First-principles data

- MoSnCu2Se6 [R3], cell parameters taken from Cu2SnMoS6: DFT-PBE N(E) within ~0.2 eV of E_F 0.406 states/eV per atom
- cubic perovskite SrNbO3 [Pm-3m]: DFT-PBE (remark: doubtful) N(E) within ~0.2 eV of E_F 0.252 states/eV per atom
- AlYIn2N4 [P3m1]: PET-OMAD-S (machine-learned potential) mean atomic volume 14.8 Å³ per atom
- SrLaGaO4 [I4mm], +1.5% biaxial strain in the (110) plane: HSE06@PBE calculated VBM–CBM gap 5.25 eV
- Sn2Si5C2Ge5 [R3m], +1% uniaxial strain along [0001]: DFT-r2SCAN N(E) within ~0.4 eV of E_F 0.098 states/eV per atom
- SiSn [Pm-3m]: GFN1-xTB (tight binding) bulk modulus B 158 GPa
- PdBi [Cmc21]: DFT-PBE mean atomic volume 21.9 Å³ per atom [observed: volume = 20.90 Å³/atom (diffraction)]
- SnPtAu2O4 [P-3m1]: MACE-MPA-0 (machine-learned potential) (remark: without LO-TO splitting) highest phonon wavenumber at q = 0 (without LO–TO splitting) 493 cm-1
- PbAgAs [P42/mmc]: AM05 N(E) within ~0.2 eV of E_F 0.254 states/eV per atom
- Ge3C [P63mc]: DFT-PBEsol N(E) within ~0.2 eV of E_F 0.174 states/eV per atom
- GeZr2TiO8 [P-4m2]: DFT-r2SCAN conduction-band effective mass 0.42 m_0
- pseudobrookite magnesium dititanate, +3% (001) biaxial strain, out-of-plane dimension fixed: PET-MAD-S 1.6 (machine-learned potential) energy relative to the unstrained structure 25.31 meV atom⁻¹, ⟨σ_∥⟩ (tension positive) 11.12 GPa
- Ni3PtFe8 [P-3m1]: DFT-PBE magnetic moment per atom 1.92 μB per atom
- rock-salt zirconium nitride: DFT (LDA) mean atomic volume 11.6 Å³ per atom [observed: volume = 11.99 Å³/atom (diffraction)]
- In2Ag8AuSb [Amm2], -1.6% (001) biaxial strain: DFT-PBEsol calculated VBM–CBM gap 0.00 eV
- Ba2SnTiO6 [P4mm]: DFT-PBE ρ_calc 6.330 g/cm^3, mean nearest-neighbour (NN) spacing 2.158 angstrom, lattice parameter a 5.782 angstrom, length of lattice vector c 4.216 angstrom, shortest Sn nearest-neighbor distance 2.099 angstrom
- Fe3AuZn2 [P-3m1]: SevenNet-l3i5 (machine-learned potential) elastic modulus C11 187.9 GPa, elastic modulus C12 110.8 GPa, elastic modulus C13 78.55 GPa, elastic modulus C33 232.0 GPa, elastic modulus C44 18.36 GPa
- orthorhombic magnesium silicon nitride: DFT (LDA) enthalpy of formation -1.50 eV per atom
- gold (Au): PET-OMAD-S (machine-learned potential) bulk modulus B 161 GPa [observed: bulk modulus = 167 GPa (fcc, 298 K)]
- GeSi2C2 [R3m], at 0.5 GPa: GFN1-xTB (tight binding) (remark: doubtful: it relaxed to a cell whose proportions differ from the given one's by over 8%) N(E) within ~0.2 eV of E_F 0.331 states/eV per atom
- InBPAs [Pmm2]: DFT-r2SCAN (remark: without LO-TO splitting) highest phonon wavenumber at q = 0 (without LO–TO splitting) 613 cm-1
- CdHg3Se4 [P-43m], -1.5% biaxial strain in the (001) plane, other dimensions held: DFT-PBEsol (remark: without LO-TO splitting) highest phonon wavenumber at q = 0 (without LO–TO splitting) 189 cm-1
- lutetia (Lu2O3) [P-3m1], cell parameters taken from La2O3: DFT-PBE (remark: without LO-TO splitting) highest phonon wavenumber at q = 0 (without LO–TO splitting) 412 cm-1 [observed: unstrained Lu2O3 (Ia-3): highest zone-centre phonon = 612 cm⁻¹ (Raman)]
- hafnium nitride (HfN) [P63/mmc]: DFT-PBEsol N(E) within ~0.2 eV of E_F 0.388 states/eV per atom, average Fermi velocity 4.922 10⁵ m/s